CsI2NaO6 (Pm) by HSE06 -> absorption edge at α = 10 μm⁻¹ 5.035 eV, reflectance R at λ = 589 nm 7.486 %, index of refraction at 589 nm 1.753, optical constant k at λ = 589 nm 0.000, index of refraction at 193 nm 1.955, optical constant k at λ = 193 nm 0.671
CaCu2SSe3Si (Cm) by HSE06 -> calculated direct band gap 2.647 eV
CFe2SnW (P4/mmm), on the lattice of Fe2CrCSn by LAK -> DOS within ~0.2 eV of EF 0.477 states/eV per atom, degree of spin polarisation around EF -71.74 %, largest single-site spin moment (m_max) 2.392 μB
HgSSn (P3m1) by PBEsol (remark: doubtful: it relaxed to a cell whose proportions differ from the given one's by over 8%) -> V/N 24.8 A^3/atom
PtRu9 (P-6m2), at 5 GPa by r2SCAN -> V/N 13.5 A^3/atom
NbCo4Mo (C2/m) by PBEsol -> DOS within ~0.2 eV of EF 1.318 states/eV per atom, degree of spin polarisation around EF -36.24 %, GH 94.97 GPa, Hill Young's modulus EH 251.8 GPa, largest single-site spin moment (m_max) 0.735 μB, Poisson's ratio (Voigt–Reuss–Hill average) 0.326
Pt4NiCu5 (P4/mmm) by vdW-DF-cx -> DOS within ~0.2 eV of EF 1.022 states/eV per atom, degree of spin polarisation around EF -20.29 %, largest single-site spin moment (m_max) 0.298 μB
half-Heusler CuMgSb, -1.5% biaxial strain in the (001) plane by PET-OMat-S (machine-learned potential) -> V/N 19.9 A^3/atom; vs lab value: unstrained CuMgSb (F-43m): volume 19.55 Å³/atom (diffraction)
CGe4Si (P3m1), at 15 GPa by rSCAN -> DOS within ~0.2 eV of EF 0.149 states/eV per atom
ZrHf4Co (P4/mmm) by HSE06 -> V/N 20.3 A^3/atom
CGe4La4NSc4 (Cmmm) by r2SCAN -> V/N 22.6 A^3/atom
TaTi2Cr4Mo (Pmmm) by MACE-MPA-0 (machine-learned potential) -> ΔEf 0.10 eV atom⁻¹
GeMn3Sn2 (P6/mmm), spins alternating (0001) planes by PBEsol+SOC -> DOS within ~0.4 eV of EF 0.787 states/eV per atom, largest single-site spin moment (m_max) 2.436 μB, maximum absolute local orbital moment 0.023 μB
hematophanite (ClFe3O8Pb4), at 3 GPa by r2SCAN -> calculated bandgap energy 0.00 eV
Co6IrNi5 (Cmmm), +3% uniaxial strain along [001] by HISS (remark: doubtful: the run may have ended in a false, metastable or unconverged electronic or spin state) -> DOS within ~0.4 eV of EF 0.326 states/eV per atom, degree of spin polarisation around EF -34.69 %, largest single-site spin moment (m_max) 2.257 μB
B2S4Sr (R-3), +3% biaxial strain in the (0001) plane by DSH -> calculated bandgap energy 4.89 eV
Ag2CuAlSe4 (I-4), +1.2% uniaxial strain along [001] by r2SCAN -> V/N 23.8 A^3/atom
BrPdS (C2/m) by rev-vdW-DF2 (remark: doubtful) -> orientationally averaged effective hole mass (harmonic average) 1.274 m0
Ga4PdSc5 (P4/mmm) by PBEsol -> V/N 18.0 A^3/atom
ZrNbSnS6 (P3m1) by rev-vdW-DF2 -> V/N 21.4 A^3/atom
C2H8ClNOGe (P-1), on the lattice of C2H8ClNOSi by B3PW91 -> calculated bandgap energy 5.89 eV
Al3BInN5 (Cm) by PET-OMat-S (machine-learned potential) (remark: without LO-TO splitting) -> maximum zone-center phonon frequency (no LO-TO splitting) 911 1/cm
CuSbU (P6_3/mmc) by MACE-MPA-0 (machine-learned potential) -> V/N 19.9 A^3/atom
AlNaSe2 (I4/mcm) by HSE06 (remark: doubtful: it includes the strain energy of another functional's geometry) -> ΔEf -1.16 eV atom⁻¹